{"compound": "PdSi", "space_group": "Pmmn", "system": "(001) surface, 10.0 Å film", "method": "r2SCAN+rVV10", "remark": "doubtful", "work function [eV]": 4.1}
{"compound": "TaCo2Cu(11-20) slab", "space_group": "P3m1, trigonal", "system": "5.3 Å film", "method": "r²SCAN", "work function [eV]": 4.4}
{"compound": "CrB-type YGe(0 0 1) slab", "system": "11.9 Å film", "method": "PBE", "work function [eV]": 3.2}
{"compound": "TaS2 (tantalum disulphide)", "space_group": "R-3m, rhombohedral", "system": "2D sheet, 1 layer", "method": "r2SCAN+rVV10", "work function [eV]": 5.1, "measured": "TaS2 (P63/mmc): work function 5.6 eV"}
{"compound": "NiAl (nickel monoaluminide)", "system": "thin (110)-oriented layer, about 12 Å thick, with Si for the outermost Al", "method": "LDA", "work function [eV]": 5.1}
{"compound": "tetragonal tungsten silicide(0 0 1) slab", "space_group": "I4/mmm, tetragonal", "system": "3.9 Å film", "method": "revPBE", "work function [eV]": 4.4, "measured": "WSi2 (I4/mmm): work function 4.7 eV (300 K)"}
{"compound": "IrNiSi2(0 1 0) slab", "space_group": "Pmc2_1, orthorhombic", "system": "6.0 Å film", "method": "PBE", "work function [eV]": 4.8}
{"compound": "C", "system": "N substituting for C in a sheet, 1 in 32", "method": "PBE", "work function [eV]": 3.6}